KNa4Cl5 (R-3m) | the RPA on the volume (on PBEsol's orbitals) | RPA atomic volume 23.29 Å³/atom
ThMoC2 (Pnma) | the RPA on the volume (on r2SCAN's orbitals) | RPA atomic volume 14.13 Å³/atom
Li3CuV4O12 (C2) | the RPA on the volume (on r2SCAN's orbitals) | RPA atomic volume 12.06 Å³/atom
Li2Sc(HPO4)(PO4) (P21) | the RPA on the volume (on r2SCAN's orbitals) | RPA atomic volume 10.58 Å³/atom
RbHTeO3 (P-1) | the RPA on the volume (on r2SCAN's orbitals) | RPA atomic volume 16.93 Å³/atom
gunningite (ZnSO4·H2O) | the RPA on the volume (on r2SCAN's orbitals) | RPA atomic volume 9.84 Å³/atom; vs experiment: volume = 9.83 Å³/atom (diffraction)
LaNi2H6 (P6/mmm) | the RPA on the volume (on r2SCAN's orbitals) | RPA atomic volume 8.16 Å³/atom
CaYRh4 (F-43m) | the RPA on the volume (on r2SCAN's orbitals) | RPA atomic volume 17.73 Å³/atom
kieserite (MgSO4·H2O) | the RPA on the volume (on r2SCAN's orbitals) | RPA atomic volume 9.87 Å³/atom; vs experiment: volume = 9.88 Å³/atom (diffraction)
CsLiCd3O4 (Cm) | the RPA on the volume (on r2SCAN's orbitals) | RPA atomic volume 15.94 Å³/atom
Li5NbO5 (C2/m) | the RPA on the volume (on r2SCAN's orbitals) | RPA atomic volume 9.66 Å³/atom
Pd8PbH4 (I4/mmm) | the RPA on the volume (on r2SCAN's orbitals) | RPA atomic volume 11.47 Å³/atom